Simulation summary

r²SCAN+rVV10 run on Cs2Sn2Se3 [P-1] finished: electrons per atom (filled shells, Cs 5p) = 6.0, band centre from the valence band top (filled shells, Cs 5p) = -8.72 eV, electrons per atom (filled shells, Sn 5s) = 1.7, band centre from the valence band top (filled shells, Sn 5s) = -5.84 eV, electrons per atom (filled shells, Sn 5p) = 2.0, electrons per atom (filled shells, Se 4p) = 4.8
r²SCAN+U+rVV10 run on Mn2VCl6 [C2/m] finished: mean Bader charge (Mn) = 1.45 e, mean Bader charge (V) = 1.44 e, mean Bader charge (Cl) = -0.72 e
DFT-r2SCAN run on Na2MnSe3 [C2/m] finished: distance to the next valence band of its spin = 0.00 eV
DFT-r2SCAN run on BiInF6 [R-3] finished: formation energy = -2.66 eV per atom
DFT-r2SCAN run on Sc2ZrRu3Si3 [Amm2] finished: states at the Fermi level per eV per atom of its element (Sc 3d) = 0.23, states at the Fermi level per eV per atom of its element (Zr 4d) = 0.35, states at the Fermi level per eV per atom of its element (Ru 4d) = 0.37, states at the Fermi level per eV per atom of its element (Si 3p) = 0.12
r²SCAN+rVV10 run on H5As3O10 [P-1] finished: mean Bader charge (H) = 0.66 e, mean Bader charge (As) = 2.89 e, mean Bader charge (O) = -1.20 e
r²SCAN+rVV10 run on La6GeAs5 [C2/m] finished: colour CIELAB (L*) = 62, colour CIELAB (a*) = 2, colour CIELAB (b*) = 1, colour CIELAB (C*) = 2
DFT-r2SCAN run on TlCu2MnS4 [I-42m] finished: site moments (Cu) = -0.15 μB, site moments (Mn) = 3.92 μB, site moments (S) = -0.04 μB
r²SCAN+rVV10 run on C14H9CuN6S [P-1] finished: mean Bader charge (Cu) = 0.70 e, mean Bader charge (C) = 0.43 e, mean Bader charge (N) = -1.30 e, mean Bader charge (H) = 0.10 e, mean Bader charge (S) = 0.14 e
DFT-r2SCAN run on Nb3WCr8 [P3m1] finished: electrons per atom (filled shells, Nb 4d) = 4.2, band centre from the Fermi level (filled shells, Nb 4d) = -2.44 eV, electrons per atom (filled shells, W 5d) = 4.8, band centre from the Fermi level (filled shells, W 5d) = -2.63 eV, electrons per atom (filled shells, Cr 3d) = 5.1, band centre from the Fermi level (filled shells, Cr 3d) = -2.14 eV
DFT-r2SCAN run on PrMgSn [Pnma] finished: net moment without 4f moments = 0.67 μB per formula unit, magnetisation without 4f moments = 0.095 T, spin polarisation at Fermi level percent without 4f moments = -26
DFT-r2SCAN run on La3Ga4Cl [I4/mcm] finished: volume = 24.0 Å³ per atom; vs lab value: volume = 23.85 Å³/atom (293 K, diffraction)